Calculated properties

zinc-blende gallium nitride (F-43m, no. 216) by r2SCAN => a-axis lattice constant 4.498 Å, ρ 6.112 g/cc, mean NN distance 1.948 Å, shortest interatomic distance d_min 1.948 Å [experimental value: a = 4.52 Å (β), density = 6.095 g/cm³ (zincblende)]
orthorhombic Al3BN4 (Cmc2_1, no. 36), Zn substituting for Al (Zn_Al) (site 2 of 2), 1 in 18 by r2SCAN => a-axis lattice constant 6.030 Å, lattice constant b 10.32 Å, c lattice constant 4.738 Å, mean dopant–neighbour distance over the 4 closest atoms 1.968 Å, lattice volume change on a per-atom basis 0.484 %
hexagonal WVSe2Te2 (P-6m2, no. 187), Sb substituting for Te (Sb_Te), 1 in 8 by rVV10 => a-axis lattice constant 3.443 Å, c lattice constant 13.79 Å, mean dopant–neighbour distance over the 3 closest atoms 2.805 Å, lattice volume change on a per-atom basis -0.894 %
Pd2Si (P-62m), Ge substituting for Si (site 1 of 2), 16.7% Ge by PBEsol => a-axis lattice constant 6.505 Å, c lattice constant 3.442 Å, mean dopant–neighbour distance over the 9 closest atoms 2.625 Å, lattice volume change on a per-atom basis 1.063 %
trigonal InGa2P2Bi (P3m1, no. 156) by PBEsol => a-axis lattice constant 4.149 Å, c lattice constant 10.23 Å
trigonal Zn2SSe (P3m1, no. 156), Al substituting for Zn (Al_Zn) (next to 1 S and 3 Se), 1 in 18 by r2SCAN => a-axis lattice constant 3.924 Å, c lattice constant 6.400 Å, mean dopant–neighbour distance over the 4 closest atoms 2.365 Å, lattice volume change on a per-atom basis 1.053 %
tetragonal LaBC (I4mm, no. 107), Ba substituting for La (Ba_La), 1 in 8 by r2SCAN => a-axis lattice constant 4.099 Å, c lattice constant 6.950 Å, mean dopant–neighbour distance over the 10 closest atoms 3.070 Å, lattice volume change on a per-atom basis 2.279 %
Nb2CN (Pm) by r2SCAN => a-axis lattice constant 6.293 Å, lattice constant b 3.147 Å, c lattice constant 8.934 Å, conventional unit cell angle β 90.21 °
GaAlP2 (P1) by PBE => a-axis lattice constant 3.886 Å, lattice constant b 6.391 Å, c lattice constant 10.27 Å
GaAlN2 (Pm), C substituting for N (site 6 of 6), 1 in 12 by PBEsol => a-axis lattice constant 5.073 Å, lattice constant b 2.926 Å, c lattice constant 7.240 Å, mean dopant–neighbour distance over the 6 closest atoms 2.085 Å, lattice volume change on a per-atom basis 1.194 %
orthorhombic Hf3Ti3N4O6 (Amm2, no. 38), Cl substituting for O (Cl_O) (next to 4 Ti), 16.7% Cl by r2SCAN => a-axis lattice constant 11.11 Å, lattice constant b 3.901 Å, c lattice constant 10.45 Å, mean dopant–neighbour distance over the 4 closest atoms 2.568 Å, lattice volume change on a per-atom basis 11.25 %
hexagonal germanium dioxide by PBE => a-axis lattice constant 5.090 Å, c lattice constant 5.768 Å, ρ 4.027 g/cc, mean NN distance 1.767 Å, shortest interatomic distance d_min 1.767 Å [experimental value: a = 4.99, c = 5.65 Å (α, quartz type (C8)), density = 4.28 g/cm³ (hexagonal quartz-like)]
In6Te2Se3S (Cm) by PBE+D3(BJ) => a-axis lattice constant 17.09 Å, lattice constant b 4.095 Å, c lattice constant 12.56 Å, ρ 5.485 g/cc, mean NN distance 2.659 Å, conventional unit cell angle β 123.3 °
tetragonal GeSi5 (I-4m2, no. 119) by PBEsol => a-axis lattice constant 3.876 Å, c lattice constant 16.42 Å
orthorhombic molybdenum digermanide (MoGe2) (Pnma, no. 62) by PBEsol => a-axis lattice constant 6.323 Å, lattice constant b 3.434 Å, c lattice constant 8.550 Å, ρ 8.630 g/cc, mean NN distance 2.577 Å, shortest interatomic distance d_min 2.532 Å [experimental value: a = 6.343, b = 3.451, c = 8.582 Å (diffraction, on the paper's own axes); MoGe2 (β, MoSi2 type, I4/mmm): density = 8.91 g/cm³ (X-ray)]
W3MoSi8 (P2/m) by PBE => a-axis lattice constant 4.552 Å, lattice constant b 4.566 Å, c lattice constant 7.902 Å
rhombohedral SnSi4C5 (R3m, no. 160) by PBE => a-axis lattice constant 3.193 Å, c lattice constant 39.43 Å
tetragonal strontium cobalt phosphide (SrCo2P2) (I4/mmm, no. 139), Sb substituting for P (Sb_P), 10% Sb by PBEsol => a-axis lattice constant 3.779 Å, c lattice constant 11.48 Å, mean dopant–neighbour distance over the 4 closest atoms 2.466 Å, lattice volume change on a per-atom basis 3.078 %
orthorhombic AuCuAl4 intermetallic (Cmme, no. 67) by PBEsol => a-axis lattice constant 5.186 Å, lattice constant b 8.562 Å, c lattice constant 8.684 Å, ρ 6.346 g/cc, mean NN distance 2.583 Å, average bond length from Au to its 10 closest atoms 2.699 Å
MoAlB (C2/c), Sn substituting for Al, 1 in 10 by PBEsol => a-axis lattice constant 3.204 Å, lattice constant b 14.04 Å, c lattice constant 3.116 Å, mean shortest interatomic distance from the doping site 2.474 Å, lattice volume change on a per-atom basis 1.753 %
tetragonal HfSnSi2O8 (I-4m2, no. 119), B substituting for Si (B_Si) (site 1 of 2), 1 in 6 by PBEsol => a-axis lattice constant 6.554 Å, c lattice constant 5.933 Å, mean dopant–neighbour distance over the 4 closest atoms 1.493 Å, lattice volume change on a per-atom basis -1.263 %
trigonal MgHg2STe2 (P3m1, no. 156) by r2SCAN => a-axis lattice constant 4.486 Å, c lattice constant 10.83 Å, ρ 6.268 g/cc, mean NN distance 2.654 Å, shortest interatomic distance d_min 2.424 Å
monoclinic W3MoGeSi7 (Pm, no. 6) by r2SCAN => a-axis lattice constant 4.541 Å, lattice constant b 4.563 Å, c lattice constant 7.893 Å
monoclinic titanium cobalt nickel silicide (TiCoNiSi6) (Cm, no. 8), Ag substituting for Ni (Ag_Ni), 1 in 4 by LDA => a-axis lattice constant 5.102 Å, lattice constant b 5.103 Å, c lattice constant 9.925 Å, mean dopant–neighbour distance over the 8 closest atoms 2.484 Å, lattice volume change on a per-atom basis 2.113 %